Computed values

According to DFT (r2SCAN), the (101) surface of Ag$_{3}$Hg$_{2}$Zn$_{2}$ (space group I4/mmm, No. 139) has a workfunction of 4.1 eV. At the a learned potential level, AgRhSe$_{2}$ (space group R3m, No. 160) (pair: Ag Rh) shows a lowest energy to swap two atoms with a machine-learned force field (MLFF-optimized cells, not reoptimized by DFT) of 2.90 eV and a MLIP energy of the most stable alternative ordering relative to the crystal (smallest cells, or any cell if clearly below the crystal, relaxed with the MLIP but not DFT) of 202 meV per atom. According to r2SCAN+rVV10, Au$_{5}$In (space group R32, No. 155) has a net magnetization of 0.0 μ_B/atom. At the r2SCAN+rVV10 level, Ca4La8Te15 (space group R3m) (no spin) shows an atomic volume of 38 Å3/atom. According to hybrid DFT (HSE06), LaCuOSe (space group P4/nmm) has a calculated energy band gap of 2.7 eV. When LaCuOSe (P4/nmm) is measured, the band gap is 2.82 eV. At the r2SCAN+rVV10 level, the (110) surface of In2Te2S (space group Imm2) shows a surface energy γ of 0.5 J/m². At the hybrid DFT (HSE06) level, NaYB$_{4}$C$_{4}$ (space group I422, No. 97) shows a calculated energy band gap of 0.7 eV. At the DD-r2SCANH with spin-orbit coupling level, KNaBa$_{7}$Al$_{12}$O$_{24}$Te (space group Pm, No. 6) shows a calculated energy band gap of 2.0 eV. According to DFT (r2SCAN), Ba$_{2}$Ir$_{4}$Al$_{18}$H (space group Amm2, No. 38) (spin-unpolarized) has a density of 5.41 g/cm^3, a cohesive energy of 4.59 eV per atom and a D(E$_{F}$) of 0.083 per eV per atom. According to hybrid DFT (HSE06), BeGa$_{2}$P$_{2}$Se (space group Pmn2$_{1}$, No. 31) has an atomic volume of 19 Å3/atom. According to DFT (r2SCAN), Sc6Nb21C26 (space group Fm-3m) has a calculated energy band gap of 0.0 eV. At the DFT (r2SCAN) level, Co2NiPt (space group P4/mmm) shows a calculated energy band gap of 0.0 eV.